Ti5Mo2C3N4 [Cm] / MACE-MPA-0 (machine-learned potential) / volume per atom: 10 Å³/atom
ordered In0.5Al0.5N [P3m1], P3m1 order with 12% unlike pairs / LDA (VWN) (remark: doubtful: it includes the strain energy of another functional's geometry) / relative energy vs. the P3m1 ordering with 25% heteroatomic pairs: 0.216 meV/atom
RbAgI2 [P-3m1], at 3 GPa / GGA-PBEsol (remark: without LO-TO splitting) / maximum zone-center phonon frequency (no LO-TO splitting): 121 cm^-1
LiSbSe2, sheet, -1% biaxial strain in its plane / GGA-PBEsol / strain energy: 2.101 meV/atom / average in-plane stress (tensile positive): -1.683 N/m
In3GaPAs3 [R3m], +1.5% uniaxial strain along [11-20] / PW91 / strain energy: 1.260 meV/atom / axial stress under uniaxial loading (tensile positive): 0.999 GPa
ordered Sn0.25Si0.75S2 [C2], +1.8% shear strain between [010] and [001] / r2SCAN meta-GGA / me*: 0.65 mₑ
1T-CrS2, -1.2% uniaxial strain along [1-100] / DFT-LDA / magnetization M: 0.7 Bohr magnetons per atom
Ti3CuAl2 [P2/m], +6.75% shear strain between [001] and [010] / GGA-PBE / density of electronic states g(E) within roughly 0.4 eV on either side of the Fermi level: 0.957 states/eV per atom
CdZnSe2 [P3m1] / GGA-PBEsol (remark: without LO-TO splitting) / maximum zone-center phonon frequency (no LO-TO splitting): 210 cm^-1
ordered Ge0.25Si0.75O2 [C2/m] / GGA-PBEsol / volume per atom: 8 Å³/atom
chalcopyrite CuTlSe2 / r2SCAN meta-GGA / volume per atom: 26 Å³/atom [observed: volume 24.81 Å³/atom (diffraction)]
VSSe, 2D slab, +0.5% biaxial strain in its plane / HSE06 hybrid DFT / highest spin magnetic moment among all atomic sites: 1.240 μ_B
B1 GaN, -3% biaxial strain in the (001) plane / DFT-LDA (remark: without LO-TO splitting) / maximum zone-center phonon frequency (no LO-TO splitting): 384 cm^-1 [observed: unstrained GaN (F-43m): highest zone-centre phonon 552 cm⁻¹]
Pb3C2Ge [I-4m2] / revPBE (remark: doubtful) / density of electronic states g(E) within roughly 0.2 eV on either side of the Fermi level: 0.467 states/eV per atom
ordered Mg0.75Zn0.25O [P3m1], +1.5% biaxial strain in the (11-20) plane / rigid-ion Morse (force field) / strain energy: 2.184 meV/atom / direction-averaged in-plane stress σip (positive for tension): 2.049 GPa
NaBiTi2O6 [C2/m] / DFT-LDA (remark: doubtful: it includes the strain energy of another functional's geometry) / formation energy per atom: -2.6 eV atom⁻¹